Computed values

At the HISS level, Mn$_{3}$Si (manganese silicide) (Pm$\bar{3}$n) (remark: doubtful) shows a longitudinal wave velocity of the polycrystalline aggregate of 5.548 km/s, an isotropic aggregate V$_{S}$ of 3.468 km/s and an elastic Debye temperature θ$_{D}$ of 451.2 K.
At the r2SCAN meta-GGA level, intermetallic V$_{4}$AlZn$_{5}$ (P1) (remark: doubtful: the cell and its end members may not have kept one structure) shows a mixing energy relative to V$_{2}$Al$_{3}$ and V$_{2}$Zn$_{3}$ in the C2/m structure of 4.361 meV per atom.
At the HSE06 hybrid DFT level, BaGe$_{2}$O$_{3}$ (Imma) shows a mean atomic volume of 18.7 Å³/atom.
At the HSE06 hybrid DFT level, K$_{3}$AlP$_{2}$ (potassium aluminum phosphide) (Ibam) shows a formation enthalpy of -0.56 eV atom⁻¹.
At the DFT-LDA level, NiTe$_{2}$ (nickel telluride) (Pnnm) shows a frequency of the lowest Γ-point optical mode (negative values denote imaginary frequencies) of 67.36 cm-1.
At the MACE-MPA-0 (machine-learned potential) level, PtKO$_{6}$I (P312) shows a mean atomic volume of 16.2 Å³/atom.
According to r2SCAN meta-GGA, Zr2TiMoN4 (I4/mmm) has a formation enthalpy of -1.51 eV atom⁻¹.
At the vdW-DF3-opt2 level, SrCdO2 (P3121, no. 152) shows a mean atomic volume of 18.0 Å³/atom.
At the HSE06 hybrid DFT level, Ca$_{3}$InO (calcium indium oxide) (Pm$\bar{3}$m) shows a calculated energy gap of 0.00 eV.
At the PET-OMat-S (machine-learned potential) level, Cs$_{2}$NiF$_{5}$ (cesium nickel fluoride) (P4/mmm) (-2.4% axial strain in the [001] direction) shows a mean atomic volume of 21.6 Å³/atom.
According to HSE03, intermetallic InAg (P6$_{3}$/mmc) (remark: without LO-TO splitting) has a top zone-centre optical mode of 166 cm-1.
At the GGA-PBEsol level, Zn3SSeTe (Cm, no. 8) (remark: doubtful) shows a static relative permittivity of 10.6.
According to GGA-PBEsol, intermetallic Zr$_{3}$IrAu$_{2}$Zn$_{3}$ (P$\bar{6}$2m) (remark: without LO-TO splitting) has a top zone-centre optical mode of 221 cm-1.
According to optB88-vdW, HfMoSn$_{2}$S$_{8}$ (hafnium molybdenum tin sulfide) (C2/m) (under biaxial strain of +1.5% in the (010) plane) has a near-Fermi-level density of states (DOS, window half-width ≈ 0.4 eV) of 0.467 states/eV per atom, an energy relative to the unstrained structure of 2.615 meV per atom and a mean biaxial stress (tension positive) of 1.214 GPa.
According to GW (G0W0 from r²SCAN), ZnSiN$_{2}$ (I$\bar{4}$2d) (2.5 GPa) has a calculated E$_{g}$^dir of 4.973 eV.
According to DD-RSH-CAM, Y$_{2}$CN$_{2}$O$_{2}$ (P$\bar{3}$m1) has a calculated energy gap of 6.18 eV.
According to r2SCAN meta-GGA, SrZn2GaSi (I4mm) has a formation enthalpy of -0.40 eV atom⁻¹.
At the r²SCAN+rVV10 level, CdI2-type SiS$_{2}$ (+2.25% axial strain in the [11$\bar{2}$0] direction) shows a mean atomic volume of 18.5 Å³/atom. Experiment gives unstrained SiS2 (I-42d) a volume of 21.34 Å³/atom (diffraction).
According to HSE06 hybrid DFT, intermetallic Ta$_{3}$Zr$_{5}$ (P4/mmm) (remark: doubtful: it relaxed to a cell whose proportions differ from the given one's by over 8%) has a mean atomic volume of 21.4 Å³/atom.
According to HSE12s, intermetallic PdPtIn$_{2}$ (Fm$\bar{3}$m) has a calculated energy gap of 0.00 eV.
According to HSE12, Zn$_{3}$Co$_{6}$Si$_{2}$Ge (Cmmm) (under biaxial strain of -2% in the (001) plane) has a near-Fermi-level density of states (DOS, window half-width ≈ 0.4 eV) of 0.291 states/eV per atom, an energy relative to the unstrained structure of 10.03 meV per atom and a mean biaxial stress (tension positive) of -6.012 GPa.
At the rVV10 level, TlInCl4Br2 (P1) shows an electron band mass of 0.51 m₀.
According to GGA-PBEsol, β-HfMo2O8 (C2/c) (+1% biaxial strain in the (001) plane) has a calculated E$_{g}$^dir of 2.992 eV.
According to r2SCAN meta-GGA, Ba$_{3}$Al$_{2}$WO$_{9}$ (barium aluminum tungsten oxide) (P$\bar{3}$m1) has a frequency of the lowest Γ-point optical mode (negative values denote imaginary frequencies) of 92.07 cm-1.
According to MACE-MPA-0 (machine-learned potential), TiTlAuAg$_{2}$Te$_{4}$ (P$\bar{4}$2m) (remark: without LO-TO splitting) has a top zone-centre optical mode of 230 cm-1.
At the PET-OMAD-S (machine-learned potential) level, Ta3Ru (Pm-3n) shows a mean atomic volume of 16.7 Å³/atom.
At the HSE06+D3(BJ) level, IrSnSe$_{4}$ (iridium tin selenide) (C2/m) (+1.6% biaxial strain in (100), no Poisson relaxation) shows a near-Fermi-level density of states (DOS, window half-width ≈ 0.2 eV) of 0.402 states/eV per atom, an energy relative to the unstrained structure of 6.608 meV per atom and a mean biaxial stress (tension positive) of 2.920 GPa.
According to GGA-PBEsol, ordered CsMg$_{0.5}$Cd$_{0.5}$Br$_{3}$ (Fm$\bar{3}$m) (remark: doubtful) has a direction-averaged hole mass m$_{h}$ (harmonic mean) of 1.014 m₀.
At the GGA-PBEsol level, ordered Sn$_{0.25}$Si$_{0.75}$O$_{2}$ (P2/m) shows a bulk modulus B of 264 GPa.
According to GGA-PBEsol, K$_{2}$PtSe$_{2}$ (potassium platinum selenide) (Cmc2$_{1}$) has an electron band mass of 0.60 m₀.
At the GGA-PBEsol level, TaVIr2O8 (Immm) (-0.5% biaxial strain in the (001) plane) (remark: without LO-TO splitting) shows a top zone-centre optical mode of 815 cm-1.
At the HSE06 hybrid DFT level, LaSi$_{2}$TaO$_{8}$ (I$\bar{4}$m2) (remark: doubtful: it includes the strain energy of another functional's geometry) shows a formation enthalpy of -2.95 eV atom⁻¹.